First-principles data

| Compound | Symmetry | Case | Functional | Result | measured |
|---|---|---|---|---|---|
| 2H-CuYO2 | - | - | r²SCAN | calculated minimum vertical band gap 3.018 eV | - |
| LaN | P63/mmc | - | HSE | calculated minimum vertical band gap 1.290 eV | - |
| CsLuO2 | R-3m | on the lattice of CsLaO2 | HSE | calculated minimum vertical band gap 3.846 eV | - |
| HfPbO3 | R3m | (0001)-plane biaxial strain: -0.75% | HSE | calculated minimum vertical band gap 4.157 eV; E_strained − E_unstrained 1.713 meV atom⁻¹; average in-plane stress (tensile positive) -2.337 GPa | unstrained HfPbO3 (perovskite, Pbam): band gap 3.4 eV (optical measurement) |
| Cs4BaSr3Bi4 | I-42m | +0.8% biaxial strain in the (001) plane | GLLB-SC | calculated minimum vertical band gap 2.186 eV | - |
| Y3Al2InN6 | C2/m | - | HSE | calculated minimum vertical band gap 2.583 eV; harmonic average of the effective mass of holes over crystal directions 0.556 m_0 | - |
| Hf3SSe5 | P3m1 | P = 2 GPa | WC | calculated minimum vertical band gap 1.131 eV | - |
| GaInSc2N4 | P2/m | (001)-plane biaxial strain: +2.4% | mBJ | calculated minimum vertical band gap 2.707 eV | - |
| ZnPbSe2 | Pmn21 | - | HISS | calculated minimum vertical band gap 2.458 eV | - |
| Al2BP2As | I-4m2 | (001)-plane biaxial strain: -1.6% | DSH | calculated minimum vertical band gap 1.683 eV | - |
| Al2GaScN4 | Cmmm | uniaxially strained by -0.75% along [100] | GGA-PBEsol | calculated minimum vertical band gap 2.236 eV | - |
| stannite-type SnCdCu2S4 | - | - | HSE | calculated minimum vertical band gap 1.193 eV | band gap 1.37 eV |
| Ta2K3AsO9 | P-3m1 | - | r2SCAN+D3(BJ)-ATM | calculated minimum vertical band gap 3.518 eV | - |
| ZnS | P3m1 | (10-10)-plane biaxial strain: -1% | HSE | calculated minimum vertical band gap 3.356 eV; E_strained − E_unstrained 1.707 meV atom⁻¹; average in-plane stress (tensile positive) -1.377 GPa | unstrained ZnS (sphalerite, F-43m): band gap 3.6 eV (at Γ) |
| AlB2PAs2 | Imm2 | - | optB88-vdW | calculated minimum vertical band gap 1.504 eV | - |
| AuLaSe2 | C2/m | (001)-plane biaxial strain: -2% | HSE | calculated minimum vertical band gap 1.930 eV | - |
| BiTa2K3O9 | P-3m1 | ε_biax = +2.25% in the (0001) plane, all other strains zero | HISS | calculated minimum vertical band gap 3.949 eV; E_strained − E_unstrained 18.12 meV atom⁻¹; average in-plane stress (tensile positive) 9.510 GPa | - |
| rutile SnO2 | - | ε_biax = +3.6% in the (110) plane, all other strains zero | HSE | calculated minimum vertical band gap 1.970 eV | SnO2 (P42/mnm): band gap 3.6 eV (n-type) |
| GeSi2 | Imma | uniaxially strained by +0.5% along [010] | r2SCAN0 | calculated minimum vertical band gap 2.316 eV | - |
| Cd3MgS4 | R3m | ε_biax = -4.5% in the (10-10) plane, all other strains zero | HSE | calculated minimum vertical band gap 2.580 eV; E_strained − E_unstrained 45.61 meV atom⁻¹; average in-plane stress (tensile positive) -7.122 GPa | - |
| AlGa7S8 | P3m1 | - | evGW@r2SCAN | calculated minimum vertical band gap 3.469 eV | - |
| Zn4SnSe5 | Imm2 | - | r2SCAN+SOC | calculated minimum vertical band gap 1.435 eV | - |
| BaHSCl | P63mc | - | MS0 | calculated minimum vertical band gap 4.458 eV | - |
| CaSrO2 | I41/amd | - | HSE12 | calculated minimum vertical band gap 5.479 eV | - |